Simulation summary

| Compound | Symmetry | System | Functional | Remark | Result | observed |
|---|---|---|---|---|---|---|
| YGaS3 | Ama2 | - | r2SCAN+rVV10 | - | density 3.34 g/cm³; energy above competing phases 63 meV/atom; cohesive energy 4.89 eV/atom | - |
| Ca2 Ni5 O12 | P-1 | - | r2SCAN+U | - | volume 11.2 Å³/atom | - |
| LiRh3Cu4In8 | Pm-3m | (110) surface | DFT-r2SCAN | on the LiRhCu2In4 side of (110), C next to Li and Rh, O to In and Li | barrier to splitting gaseous CO2 in r2SCAN 0.12 eV; barrier to splitting adsorbed CO2 in r2SCAN 1.06 eV; transition-state energy for splitting CO2 in r2SCAN 0.12 eV | - |
| Y2BiScO6 | R-3 | - | DFT-r2SCAN | - | density 6.21 g/cm³; energy above competing phases 83 meV/atom; cohesive energy 6.31 eV/atom | - |
| Ga1 Li1 Se3 Si1 Te1 | P1 | - | r2SCAN+rVV10 | - | density 4.38 g/cm³; energy above competing phases 12 meV/atom; cohesive energy 3.58 eV/atom | - |
| CdIn4As4S | R3m | - | r2SCAN+rVV10 | - | shear modulus 26 GPa; Young's modulus 68 GPa | - |
| ordered PbHf0.8Zr0.2O3 | R3c | - | DFT-r2SCAN | - | energy of formation -2.75 eV/atom | - |
| Co2 Ho1 P2 | I4/mmm | - | DFT-r2SCAN | - | volume 13.5 Å³/atom | - |
| Ge1 Ta1 | P4/nmm | - | DFT-r2SCAN | - | shear modulus 86 GPa; Young's modulus 222 GPa | - |
| BaZrN2 | P4/nmm | - | DFT-PBEsol | - | shear modulus 40 GPa; Young's modulus 108 GPa | - |
| CaTi8O6 | P2/m | (001) surface | DFT-r2SCAN | - | surface energy 1.02 J/m2 | - |
| Sr2Pt | Pnma | - | DFT-r2SCAN | - | shear modulus 11 GPa; Young's modulus 29 GPa | - |
| Al2 Li2 O16 Te1 W3 | P1 | neutral vacancy on the O sublattice | DFT-r2SCAN | - | change of the net moment by a vacancy 0.00 μB | - |
| Co1 Fe3 Ti4(01-15) | R-3m | - | DFT-r2SCAN | - | surface energy 2.54 J/m2 | - |
| O48 Si1 W12 Y11 | P1 | - | r2SCAN+U | - | energy of formation -2.86 eV/atom | - |
| Al1 In1 Se3(33-1) | Cc | - | DFT-r2SCAN | - | surface energy 0.42 J/m2 | - |
| F11 Nb1 O1 Sn3 | P1 | - | DFT-HSE06 | - | calculated least direct gap 4.29 eV; calculated band gap with spin-orbit coupling 4.25 eV | - |
| Ge2 Na2 O7 Zr1(1-10) | P-1 | - | r2SCAN+rVV10 | - | surface energy 0.93 J/m2 | - |
| N12 Si8 Ti1(10-1) | P2_1/m | - | DFT-r2SCAN | - | ionization energy 4.67 eV | - |
| Au4 Bi1 In7 | P-43m | - | DFT-r2SCAN | - | net moment 0.00 μB/atom | - |
| CdTiO3 (cadmium titanate) | Pna2_1 | - | DFT-r2SCAN | - | bulk modulus 169 GPa | CdTiO3 (perovskite, Pnma): bulk modulus = 212 GPa (adiabatic aggregate value) |
| La2AcNi6B6C3 | Immm | (310) surface, no spin | DFT-r2SCAN | - | work function 3.40 eV | - |
| full-Heusler Co2ZrSn | - | - | DFT-r2SCAN | - | net moment 0.50 μB/atom | saturation moment per atom = 0.4525 μB |
| Cr1 Ge1 S3 Se1 Tl1 | P2_1/m | - | DFT-r2SCAN | - | energy of the cheapest swap of two unlike atoms 1.03 eV | - |